Calculated properties

r²SCAN predicts that Ag4AlGa3Se8 in P1 has a cell volume per atom of 25 Å^3/atom.

r²SCAN gives MnCoFe6Pt2Ni6 in Cm a cell volume per atom of 12 Å^3/atom.

PET-MAD-S 1.6 (machine-learned potential) predicts that Cu6AuSn in P-6m2 has a cell volume per atom of 14 Å^3/atom.

HSE06+D3 predicts that silicon monosulfide in Imma has a cell volume per atom of 24 Å^3/atom.

r²SCAN+rVV10 gives ScNi4Au in F-43m a cell volume per atom of 13 Å^3/atom.

HSE predicts that K2NiO2 in I4/mmm has a cell volume per atom of 20 Å^3/atom. Experimentally, it has a volume of 20.06 Å³/atom (diffraction).

HISS predicts that NaCl-type indium monoselenide has a cell volume per atom of 25 Å^3/atom.

r²SCAN gives Ti4Co3Pt in C2/m (remark: doubtful) a cell volume per atom of 14 Å^3/atom.

DFT-LDA gives BaCa2PSb in P4mm a cell volume per atom of 36 Å^3/atom.

PET-OMat-S (machine-learned potential) gives MnFePd4Al8 in P2/m a cell volume per atom of 15 Å^3/atom.

PET-OMAD-S (machine-learned potential) gives Be2Cu4SiGeSe8 in Imm2 a cell volume per atom of 20 Å^3/atom.

PET-OMAD-S (machine-learned potential) gives BaHfAu2Ga2 in P-6m2 a cell volume per atom of 22 Å^3/atom.

HSE predicts that SiGeC2 in Pmn21 has a cell volume per atom of 12 Å^3/atom.

PET-OMat-S (machine-learned potential) predicts that Hf3TiMo8 in P-4m2 has a cell volume per atom of 18 Å^3/atom.

PET-OMat-S (machine-learned potential) gives Fe5CoAl6 in Cmmm a cell volume per atom of 12 Å^3/atom.

r²SCAN predicts that TlHBr2 in I4/mcm has a cell volume per atom of 28 Å^3/atom.